When hexagonal O9 Si3 Sr1 V1 (space group P-6c2) is calculated with PBE+U, the total magnetic moment per atom is 0.00 μB per atom.
When TiSn2Se6 (space group C2/m) (-0.5% uniaxial strain along [010]) is calculated with DFT (LDA), the density of states within about 0.2 eV of the Fermi energy is 0.320 states/eV per atom.
When a 2D sheet of Bi1 Mn1 Sb1 Te4 (+1.2% biaxial strain in its plane) is calculated with DFT-PBE, the hole conductivity effective mass (directional harmonic mean) is 0.301 m_0, the maximum atom-resolved spin moment is 4.098 μ_B, the E_strained − E_unstrained is 1.735 meV/atom and the average in-plane stress (tensile positive) is 1.098 N/m.
We ran DFT-PBE on kotulskite (PdTe) and found that its volume per atom is 22.6 Å3/atom. In experiments on it, the volume is 21.17 Å³/atom (diffraction).
When hexagonal As2 Cl2 Ta1 W1 (space group P-6m2) (at 2 GPa) is calculated with optB88-vdW, the density of states within about 0.2 eV of the Fermi energy is 0.520 states/eV per atom.
We ran PBE+D3(BJ) on vacancy-ordered double perovskite Cs2PbCl6 (+2.25% uniaxial strain along [111], other dimensions held) (remark: doubtful) and found that its hole conductivity effective mass (directional harmonic mean) is 2.225 m_0.
When hexagonal N2 Nb1 V1 (space group P-6) (-1.5% biaxial strain in the (0001) plane) is calculated with revPBE, the density of states within about 0.4 eV of the Fermi energy is 0.154 states/eV per atom.
When stishovite (SiO2) (space group P42/mnm) (+6.75% shear strain between [001] and [110]) is calculated with DFT (LDA), the hole conductivity effective mass (directional harmonic mean) is 1.231 m_0, the E_strained − E_unstrained is 27.43 meV/atom and the shear stress τ is 16.75 GPa.